Simulation summary

Calculations on the (100) surface of 3C-SrIrO3 (8.4 Å film) with DFT-r2SCAN (remark: doubtful: the cells may differ in a second way, such as a distortion that only some of them made, so their differences needn't come from the stated change) yield a workfunction of 4.62 eV. Experiment gives SrIrO3 (orthorhombic perovskite, Pnma) a work function of 5.3 eV (film, XPS secondary electron cut-off).

With DFT-PBEsol, we obtain for the (110) surface of MgYCu2 (space group Fm-3m) (7.0 Å film) a workfunction of 3.25 eV.

Calculations on the (10-10) surface of hexagonal dichromium nitride (4.1 Å film) with DFT-HSE06 yield a workfunction of 4.23 eV. Experiment gives Cr2N (P-31m) a work function of 3.45 eV (film, 298 K, ion-plasma coating on steel, glow-discharge cleaned, contact potential difference).

With DFT-r2SCAN, we obtain for the (11-20) surface of PdNiCu2 (space group R-3m) (3.9 Å film) a workfunction of 4.51 eV.

With DFT-PBEsol, we obtain for the (11-20) surface of NbAu2Ag (space group R3m) (7.3 Å film) a workfunction of 4.53 eV.

With DFT-r2SCAN, we obtain for the (110) surface of IrCo2Ni2Al5 (space group P4mm) (6.1 Å film) a workfunction of 4.90 eV.

Calculations on the (11-20) surface of BaPd2Au (space group R-3m) (11.6 Å film) with SCAN+rVV10 yield a workfunction of 3.70 eV.

Calculations on the (100) surface of Au2Cu2SnSb (space group I4mm) (4.2 Å film) with r²SCAN+D3(BJ)-ATM+SOC yield a workfunction of 4.17 eV.

With HSE12+SOC, we obtain for the (010) surface of Sr2HfBiO6 (space group P21/c) (6.0 Å film) (remark: doubtful: this k-mesh is coarse for a metal) a workfunction of 5.20 eV.

Calculations on the (10-10) surface of HfNiAuAl (space group P-3m1) (3.7 Å film) with TM yield a workfunction of 3.97 eV.

With DFT (LDA), we obtain for the (100) surface of CaPdNiP2 (space group I-4m2) (8.0 Å film) a workfunction of 4.17 eV.

Calculations on an isolated sheet of VTaCSe2 with DFT (LDA) (remark: doubtful) yield a workfunction of 5.09 eV.